Computed values

| Crystal | Space group | Case | observed | Theory | Remark | Result |
|---|---|---|---|---|---|---|
| chalcopyrite CuTlSe₂ | - | +1.5% biaxial strain in the (001) plane, other dimensions held | - | PBEsol | - | mean distance to the nearest neighbour 2.493 Å; shortest distance from Tl to its first shell of neighbours 2.729 Å; longest distance from Tl to its first shell of neighbours 2.729 Å |
| HfZrTi₂O₈ | Pmm2, #25 | +1.5% shear strain between [001] and [010] | - | PBEsol | - | mean distance to the nearest neighbour 1.978 Å; shortest distance from Zr to its first shell of neighbours 2.020 Å; longest distance from Zr to its first shell of neighbours 2.179 Å |
| Mg₃CdZn₂S₆ | P3m1, #156 | on the lattice of Mg3CdZn2Se6 | - | PBE | without LO-TO splitting | top optical phonon 330 cm-1 |
| AuBiS₂ | P3m1, #156 | at 6 GPa | - | PBEsol | - | lattice constant a 4.054 Å; density 8.431 g/cm³; mean distance to the nearest neighbour 2.546 Å |
| rock-salt titanium monocarbide | - | +3% biaxial strain in the (111) plane | - | PBE | doubtful | mean Fermi velocity 5.228 10⁵ m/s |
| LaCuOTe | P4/nmm | - | band gap = 2.3 eV (ZrCuSiAs type) | HSE06 | - | calculated smallest direct gap 2.350 eV |
| CaCH₂O₃Cl | C2/m, #12 | +2% biaxial strain in the (001) plane | - | r2SCAN | - | energy relative to the unstrained cell 3.444 meV/atom; mean in-plane stress, positive in tension 2.629 GPa |
| MnFe2Pt3Ni6 | Pmm2 | - | - | PBEsol | - | lattice constant a 3.633 Å; lattice constant b 3.637 Å; lattice constant c 10.93 Å; density 12.70 g/cm³; mean distance to the nearest neighbour 2.555 Å; shortest distance from Mn to its first shell of neighbours 2.570 Å |
| Ag₂Ta₈O₂₁ | C2/m, #12 | - | - | PBEsol | - | mean electron mass 1.54 m_e |
| ordered GaTe₀.₅Se₀.₅ | P6̄m2, #187 | at 3 GPa | GaTe0.5Se0.5 (alloy, monoclinic, C2/m): band gap = 1.8 eV (nanostructure, photoluminescence) | PBEsol+D3 | - | calculated band gap 0.16 eV |
| antimony(III) selenide (Sb₂Se₃) | - | two-dimensional structure | - | HSE06 | - | calculated band gap 0.90 eV |
| Sc₂InN₃ | P3̄m1, #164 | - | - | r²SCAN+D3(BJ) | - | hole mass (harmonic mean over directions) 0.417 m_e |